Simulation summary

r2SCAN+D4 run on TaHfSe4 in P2/m finished: B0 = 35 GPa
r2SCAN run on V9NiO15 in P-1 finished: B0 = 230 GPa
r2SCAN+rVV10 run on SnHgLi2Te4 in I-42m finished: B0 = 29 GPa
r2SCAN run on YHfPd6 in P63/mmc finished: B0 = 165 GPa
r2SCAN run on ordered ZrGe0.75Si0.25 in Pmm2 finished: B0 = 137 GPa
r2SCAN+rVV10 run on HgAl2S4 in Fd-3m finished: B0 = 91 GPa
r2SCAN+rVV10 run on Sn11AlPt12Te12 in P1 finished: B0 = 112 GPa
r2SCAN run on MoWHg2O8 in Pc finished: B0 = 40 GPa
PBEsol run on Al2MgO4 spinel finished: B0 = 190 GPa; vs observed: bulk modulus 196.9 GPa (adiabatic)
r2SCAN run on Fe2Mn8V9 in R-3m finished: B0 = 107 GPa
r2SCAN run on Th2Tc2CoNiSi4 in Ibam finished: B0 = 155 GPa
r2SCAN run on PdBa2Si in P2_1/m finished: B0 = 36 GPa
r2SCAN run on LaSc4O6 in Cmcm finished: B0 = 172 GPa
r2SCAN+rVV10 run on GaZnAsTe in Pmn2_1 finished: B0 = 62 GPa
r2SCAN run on Nb2N3 in Pnma finished: B0 = 300 GPa; vs observed: bulk modulus 300 GPa (compression in a diamond anvil cell)
r2SCAN+rVV10 run on ordered PtTe1.5S0.5 in P6_3mc finished: B0 = 50 GPa